First-principles data

crystal & symmetry & system & functional & remark & valence band maximum below the vacuum level [eV] & experiment \\
\hline
CsPbBr3 & I4/mcm & (100) surface, 8.3 Å film & HSE06@PBE & - & 6.64 & CsPbBr3 (orthorhombic perovskite, Pnma): ionisation energy 6.53 eV (film, UPS with fitted band onset) \\
ordered Ge0.75Si0.25(10-10) slab & #186 & 13.9 Å film, hydrogen-capped & GGA-PBE & - & 4.38 & - \\
HfPtS4 & C2/m & sheet, 1 layer & HSE06@PBE & - & 6.55 & - \\
SbAsI6 & #146 & atomically thin sheet, 2 layers & PBE0@PBE & doubtful & 6.76 & - \\
ZnGePAs(11-20) slab & #160 & 8.0 Å film & GGA-PBE & - & 4.93 & - \\
zinc blende AlSb(110) slab & - & 10.9 Å film & revPBE+D3 & - & 4.78 & ionisation energy 5.22 eV ((110) face) \\
AlN & - & sheet & r²SCAN & - & 5.55 & - \\
LiNbO3 & - & film with its surfaces parallel to the (10-11) planes, about 9 Å thick, with Se for the outermost O & r²SCAN & - & 6.95 & - \\
Al5GaAs6(10-10) slab & #157 & 6.1 Å film & r²SCAN+D3(BJ)-ATM & - & 5.67 & - \\
α-AgGaO2 & R-3m & (11-20) surface, 7.5 Å film & LDA & - & 5.63 & - \\
α-MoO3 & Pnma & sheet, 2 layers & LDA & - & 8.55 & MoO3 (Pnma): ionisation energy 9.5 eV \\
HfSiO4(110) slab & #216 & 11.7 Å film & HSE06@PBE & - & 6.82 & - \\
Sb2SeTe2 & - & atomically thin sheet & GGA-PBEsol & doubtful & 5.47 & - \\
InGaO3(11-20) slab & #161 & 10.5 Å film & GGA-PBE & - & 7.11 & - \\
ordered GaAs0.8Sb0.2(010) slab & #8 & 4.1 Å film & r²SCAN & - & 5.42 & - \\
Cd3MgZn2O6 & P31m & (10-10) surface, 5.1 Å film & r²SCAN+D4 & - & 6.00 & - \\
GaAlNAs(11-20) slab & #156 & 7.2 Å film & r²SCAN & - & 5.25 & - \\
rock-salt CaSe & Fm-3m & (110) surface, 10.5 Å film & HSE & - & 4.84 & - \\
CsSc3Au2Te6 & C2/m & (110) surface, 12.0 Å film & optB88-vdW & - & 4.91 & - \\
TlGaTe2 & I4/mcm & (101) surface, 10.5 Å film & GGA-PBEsol & - & 4.68 & - \\
Na2LiRh3O6 & C2/m & (010) surface, 9.4 Å film & r²SCAN+D3(BJ)-ATM & - & 3.63 & - \\
MgSiAs2 & - & film with its surfaces parallel to the (11-20) planes, about 10 Å thick (on the ordered crystal's own axes), with P for the outermost As & GGA-PBE & - & 4.72 & - \\
β-SiC(110) slab & - & 6.1 Å film, hydrogen-capped & PBE+D3(BJ) & - & 5.17 & - \\
InGaPAs(11-20) slab & #160 & 6.2 Å film & GGA-PBE & - & 5.13 & - \\
InGa2N3(100) slab & #36 & 9.9 Å film & GGA-PBEsol & - & 6.12 & - \\
ordered Cd0.5Hg0.5S(100) slab & #31 & 8.3 Å film & RPBE & - & 5.80 & - \\
Ga3Sc2AlN6(10-10) slab & #157 & 9.9 Å film & GGA-PBE & - & 4.18 & - \\
antifluorite Li2Se & Fm-3m & (111) surface, 17.4 Å film & r²SCAN & - & 4.75 & - \\
β-Si3N4 & P63/m & (0001) surface, 5.9 Å film & LAK & - & 6.41 & - \\
NaSbO2(001) slab & #15 & 8.7 Å film & HSE06@PBE & - & 5.33 & - \\
vacancy-ordered double perovskite Cs2TeCl6(111) slab & - & 12.5 Å film & r²SCAN & - & 6.32 & - \\
ordered Mg0.2Zn0.8S(11-20) slab & #160 & 5.8 Å film & LDA & - & 6.20 & - \\